{"compound": "indium(I) selenide", "space_group": "P6_3/mmc, no. 194", "system": "(0001) face, 11.3 Å thick film", "method": "r²SCAN-L", "remark": "doubtful: it includes the strain energy of another functional's geometry", "specific surface energy [J m⁻²]": 0.13}
{"compound": "BaCrS3", "space_group": "P6_3/mmc, no. 194", "system": "(10-10) face, 11.4 Å thick film", "method": "GGA-PBEsol", "specific surface energy [J m⁻²]": 0.33}
{"compound": "delta-tungsten mononitride", "system": "Ti incorporated on the W sublattice (Ti_W), 1 out of 18", "method": "r²SCAN", "substitution energy E_sub [eV]": -4.55}
{"compound": "V5Mo4Rh", "space_group": "P4/mmm, no. 123", "method": "HSE12s", "DOS near E_F (about ±0.2 eV) [states/eV per atom]": 0.524}
{"compound": "famatinite Cu3SbS4", "space_group": "I-42m", "system": "Ga substituting for Sb, 1 in 4", "method": "GGA-PBEsol", "substitution energy E_sub [eV]": -1.54}
{"compound": "Y5NiAu4", "space_group": "P4/mmm", "system": "(101) surface, 10.3 Å film", "method": "r²SCAN", "DOS near E_F (about ±0.2 eV) [states/eV per atom]": 0.628}
{"compound": "Zn7SSe6", "space_group": "Imm2, no. 44", "system": "neutral missing Zn atom (V_Zn) (site 4 of 4), 28-atom supercell", "method": "GGA-PBEsol", "remark": "doubtful", "total spin moment m_s of the cell [μB]": 0.236, "largest on-site spin moment [μB]": 0.068}
{"compound": "CaPb2Br6", "system": "nanosheet", "method": "mBEEF", "CBM depth below vacuum [eV]": 3.88}
{"compound": "Au5Ag4", "space_group": "I4/mmm, no. 139", "system": "Hg incorporated on the Au sublattice (Hg_Au) (next to 4 Ag and 8 Au), 1 out of 15", "method": "r²SCAN+D3(BJ)", "DOS near E_F (about ±0.4 eV) [states/eV per atom]": 0.290}
{"compound": "Cu2ZrS3", "space_group": "C2/m, no. 12", "system": "(0 0 1) face, 12.8 Å thick film", "method": "BEEF-vdW", "CBM depth below vacuum [eV]": 4.31}
{"compound": "CaPd2PAs", "space_group": "I4mm, no. 107", "system": "(1 0 0) face, 8.4 Å thick film", "method": "r²SCAN+D3(BJ)", "specific surface energy [J m⁻²]": 1.26}
{"compound": "CoPt3", "space_group": "Pm-3m", "experiment": "saturation moment per atom = 0.7 μB", "method": "r²SCAN", "total magnetic moment per atom [Bohr magnetons per atom]": 0.78}